Simulation summary

formula  space group  system  theory  result  experiment
BiSb3S4Te2  Cm  +2% uniaxial strain along [010]  MACE-MPA-0+D3(BJ) (machine-learned potential)  minimum optical phonon frequency ω_min at the Γ point (imaginary modes negative) 43.95 1/cm  -
gamma-TeO2  -  uniaxial strain ε = -2.4% along [100]  DFT-PBEsol  minimum optical phonon frequency ω_min at the Γ point (imaginary modes negative) 58.49 1/cm; one-third of the trace of the high-frequency dielectric tensor 5.619; n_avg (long-wavelength limit, mean over directions) 2.370  unstrained TeO2 (alpha, tetragonal paratellurite, P41212): electronic permittivity = 5.38 (single crystal, along c, 300 K, FT-IR reflectance); unstrained TeO2 (phase not stated): refractive index = 2.26 (at 633 nm, circularly polarised light)
ordered MgSe0.5Te0.5  #123  -  DFT-r2SCAN  minimum optical phonon frequency ω_min at the Γ point (imaginary modes negative) 32.15 1/cm  -
Cu2Pd  #12  uniaxial strain ε = +1.2% along [100]  MEAM (force field)  minimum optical phonon frequency ω_min at the Γ point (imaginary modes negative) 110.0 1/cm  -